the AlInTe₃(010) surface (space group P2₁/c) (film 16.2 angstroms in thickness) was studied in TASK (remark: doubtful: the cells may differ in a second way, such as a distortion that only some of them made, so their differences needn't come from the stated change), where its CBM depth below vacuum equals 4.2 eV.
Within r2SCAN, a V_{C}⁰ center (site 2 of 3) in HfCrCN (space group P3m1) (48-atom supercell) is found to have a density of electronic states g(E) within roughly 0.4 eV on either side of the Fermi level of 0.221 states/eV per atom, a spin polarization P close to the Fermi level of 20.64 %, a net magnetic moment of the simulation cell (spin only) of 32.53 Bohr magnetons and a largest local spin magnetic moment μ_spin of 2.560 Bohr magnetons.
A V_{Ni}⁰ center in NiNa₂O₂ (space group Cmc2₁) (30-atom cell, chemical potentials of the pure elements) was studied in r2SCAN, where its defect formation enthalpy ΔHf equals 2.8 eV.
A Sb_{Ge} center in antiperovskite Sr₃GeO (space group Pnma) (dopant: Sb, 12.5%) was studied in r2SCAN, where its length of lattice vector a equals 7.147 angstrom, its lattice constant b equals 10.12 angstrom, its lattice parameter c equals 7.152 angstrom, its average distance from the dopant site to its 8 nearest neighbors equals 3.500 angstrom and its relative change in volume per atom equals 0.234 %.
the Ag₃PdSc₄(110) surface (space group P4/mmm) (film 9.4 angstroms in thickness) was studied in HSE03 (remark: doubtful: it includes the strain energy of another functional's geometry), where its E_surf equals 1.2 J/m2.
Ba6AgN (space group R-3) was studied in GAM, where its density of electronic states g(E) within roughly 0.4 eV on either side of the Fermi level equals 1.133 states/eV per atom.
Ti₃HfC₃N (space group R3m) was studied in LAK, where its density of electronic states g(E) within roughly 0.4 eV on either side of the Fermi level equals 0.176 states/eV per atom.
the Cu₄Ti₃Ge₂(101̄0) surface (space group P6̄2m) (film 10.6 angstroms in thickness) was studied in r2SCAN, where its density of electronic states g(E) within roughly 0.2 eV on either side of the Fermi level equals 0.607 states/eV per atom.
Within HSE06, a V_{Sn}⁰ center (site 2 of 3) in ordered Sn₀.₇₅Ge₀.₂₅O₂ (space group Cm) (36-atom supercell) is found to have a theoretical E_LUMO − E_HOMO of 1.242 eV, a net magnetic moment of the simulation cell (spin only) of 4 Bohr magnetons and a largest local spin magnetic moment μ_spin of 0.758 Bohr magnetons.
Within HSE06, a Pd_{Mo} center (site 1 of 2) in delta-MoN (space group P6₃mc) (1/16 substitution) (remark: doubtful: a reported test of magnetic order or of stability may not show what is said of it) is found to have an energy of substitution of 3.5 eV.
Within r2SCAN+SOC, a W_{V}⁰ center in WV₆Ge (space group Pm3̄) (32-atom supercell) is found to have a density of electronic states g(E) within roughly 0.4 eV on either side of the Fermi level of 0.835 states/eV per atom.
Within r2SCAN+D3(BJ), La₄Mg₅Ca (space group P4/mmm) is found to have a volume of 31 Å³ per atom.
Within r2SCAN, a V_{Re}⁰ center in ReRb₂Cl₆ (space group Fm3̄m) (36-atom supercell) (remark: not the ground state) is found to have a net magnetic moment of the simulation cell (spin only) of 5 Bohr magnetons and a largest local spin magnetic moment μ_spin of 1.539 Bohr magnetons.
A Se_{Te} center in Th3P4-type La₃Te₄ (1/16 substitution) was studied in r2SCAN+SOC, where its density of electronic states g(E) within roughly 0.4 eV on either side of the Fermi level equals 0.781 states/eV per atom.
A V_{Al}⁰ center (site 1 of 3) in ordered Ga₀.₆₂₅Al₀.₃₇₅P (space group Pm) (32-atom supercell) was studied in HSE06, where its theoretical largest spacing between adjacent energy levels near the Fermi level equals 1.197 eV.
Within HSE06, Pt substituting for Ti in tetragonal SrTiO3 (space group I4/mcm) (1 in 8) is found to have a theoretical largest spacing between adjacent energy levels near the Fermi level of 3.306 eV and a theoretical E_LUMO − E_HOMO of 3.306 eV. Measurements on undoped SrTiO3 (perovskite, I4/mcm) find a band gap of 3.26 eV (single crystal, 3 K, optical absorption).